DFT results

We ran PBEsol on VP2O7 [C2/c] and found that its lattice parameter a is 15.18 Å, its b-axis lattice constant is 4.203 Å and its cell length c is 9.609 Å. In experiments on it, a = 15.14, b = 4.195, c = 9.573 Å (alpha, monoclinic C2/c, 300 K, on the paper's own axes).

When Sc2VC2 [C2/c] is calculated with r2SCAN, the lattice parameter a is 5.406 Å, the b-axis lattice constant is 9.755 Å, the cell length c is 5.384 Å, the mass density is 4.033 g/cm3, the average nearest-neighbor distance is 2.094 Å and the conventional-cell β is 107.0 deg.

When B substituting for Al (site 2 of 4) in InGaAl4As6 [Pm] (1 in 16) is calculated with r2SCAN, the lattice parameter a is 6.998 Å, the b-axis lattice constant is 4.033 Å, the cell length c is 9.888 Å, the mean dopant–neighbour distance over the 4 closest atoms is 2.178 Å and the relative change in mean atomic volume is -1.890 %.

When substitutional In on the Co site (In_Co) (site 2 of 2) in kotoite-type Co3B2O6 (on 1 of 12 sublattice sites) is calculated with r2SCAN (remark: not the ground state), the lattice parameter a is 4.535 Å, the b-axis lattice constant is 5.482 Å, the cell length c is 8.477 Å, the mean dopant–neighbour distance over the 6 closest atoms is 2.163 Å and the relative change in mean atomic volume is 1.833 %.

We ran r2SCAN on substitutional Sn on the S site (Sn_S) in 3R beta-CuCNS [R3m] (on 1 of 8 sublattice sites) and found that its lattice parameter a is 3.822 Å, its cell length c is 16.57 Å, its avg. dopant–NN distance is 2.168 Å and its relative change in mean atomic volume is 3.031 %.

When substitutional Re on the Ni site (Re_Ni) (site 1 of 2) in SrNi4O8 [R-3m] (on 1 of 8 sublattice sites) is calculated with PBEsol, the lattice parameter a is 5.749 Å, the cell length c is 17.46 Å, the mean dopant–neighbour distance over the 6 closest atoms is 1.927 Å and the relative change in mean atomic volume is 2.640 %.

We ran PBEsol on Cd11RuTe12 [C2] and found that its lattice parameter a is 15.53 Å, its b-axis lattice constant is 8.998 Å and its cell length c is 10.19 Å.

When FeAl6 [Cmcm] is calculated with r2SCAN, the lattice parameter a is 7.375 Å, the b-axis lattice constant is 6.411 Å and the cell length c is 8.686 Å. Measurements on FeAl6 (Cmcm) find a = 7.437 Å (diffraction, on the paper's own axes).

When H2MnSeO5 [C2/c] is calculated with r2SCAN (remark: not the ground state), the lattice parameter a is 7.092 Å, the b-axis lattice constant is 8.252 Å and the cell length c is 7.870 Å.

When substitutional Cl on the S site (Cl_S) in Pt2SSe [P-4m2] (on 1 of 8 sublattice sites) is calculated with r2SCAN, the lattice parameter a is 3.589 Å, the cell length c is 6.309 Å, the mean dopant–neighbour distance over the 4 closest atoms is 2.440 Å and the relative change in mean atomic volume is 1.000 %.

When Ca2CuGa3Al4 [C222] is calculated with r2SCAN, the lattice parameter a is 5.907 Å, the b-axis lattice constant is 5.913 Å and the cell length c is 11.01 Å.

When Hf2TaIr [P4/mmm] is calculated with r2SCAN, the lattice parameter a is 3.265 Å and the cell length c is 6.956 Å.